RPBE gives CrFePt₂Cd₂ [R3m] (remark: not the ground state; doubtful: it includes the strain energy of another functional's geometry) a formation energy per atom of 0.15 eV atom⁻¹. SevenNet-l3i5 (machine-learned potential) gives baddeleyite-type TaNO (+3% strain along [100], no Poisson relaxation) a total energy per atom referenced to zero strain of 11.70 meV atom⁻¹ and a uniaxial stress (tension positive) of 11.10 GPa. PBE predicts that HfWO₅ [Pmn2₁] has a unit-cell edge length a of 3.861 Å, a length of lattice vector b of 3.947 Å, a unit cell dimension c of 13.35 Å, a density of 7.223 g/cm³, an average nearest-neighbour interatomic distance of 1.903 Å and a smallest first-neighbour distance of hafnium of 1.984 Å. PBE gives InGa3As2Sb2 [Pm] (remark: doubtful) a density of states N(E) averaged over approximately E_F ± 0.2 eV of 0.069 states/eV per atom. PBEsol gives FeCoPdAu [Pmmm] (shear strain of +4.5% between the [001] and [100] directions) a density of states N(E) averaged over approximately E_F ± 0.2 eV of 0.856 states/eV per atom, a mean magnitude of the group velocity on the Fermi surface of 3.126 10⁵ m/s, a spin polarisation of the electronic states near the Fermi level of -68.99 %, a largest local spin magnetic moment μ_spin of 3.003 μB, a total energy per atom referenced to zero strain of 10.92 meV atom⁻¹ and a σ_shear of 5.864 GPa. PBE+D3 predicts that ordered Si₁.₅Ge₀.₅C [Cm] has a formation energy per atom of 0.17 eV atom⁻¹. PBE predicts that Cd₂PCl [P3m1] has a formation energy per atom of -0.39 eV atom⁻¹. MACE-MPA-0 (machine-learned potential) predicts that LaYNb2O8 [C2] (+4.5% biaxial strain in the (010) plane) has a total energy per atom referenced to zero strain of 38.25 meV atom⁻¹ and an avg. in-plane stress (+ = tension) of 8.943 GPa. HSEsol predicts that LiTaO3 [Pnma] has a theoretical minimum vertical band gap of 3.948 eV. Measurements on LiTaO3 (R3c) find a smallest direct gap of 4.9 eV (298 K). PBE gives PbMg₂SSe₂ [P3̄m1] a unit-cell edge length a of 3.973 Å, a unit cell dimension c of 10.00 Å, a density of 5.414 g/cm³ and an average nearest-neighbour interatomic distance of 2.786 Å. LDA gives wurtzite aluminium antimonide [P6₃mc] (under biaxial strain of -0.75% in the (101̄0) plane) (remark: without LO-TO splitting) a highest Γ-point phonon frequency of 332 cm-1. Measurements on unstrained AlSb (F-43m) find a highest zone-centre phonon of 319 cm⁻¹ (infrared reststrahlen reflectivity). PET-MAD-S 1.6 (machine-learned potential) gives Li₂BiNbO₆ [R3] a V/N of 11.0 Å³ per atom. SevenNet-l3i5 (machine-learned potential) gives ZnSn₄S₅ [I4/mmm] a V/N of 24.8 Å³ per atom. PET-OMAD-S (machine-learned potential) gives Ta₃Nb₃C₄N₂ [Pm] (uniaxial strain ε = +4.5% along [001]) a V/N of 12.0 Å³ per atom. PBEsol predicts that SrScSn₂Si₂ [Amm2] has a V/N of 22.8 Å³ per atom. r2SCAN gives calcium carbonate [Pnma] (+1.6% (001) biaxial strain, out-of-plane dimension fixed) a total energy per atom referenced to zero strain of 3.018 meV atom⁻¹ and an avg. in-plane stress (+ = tension) of 2.846 GPa.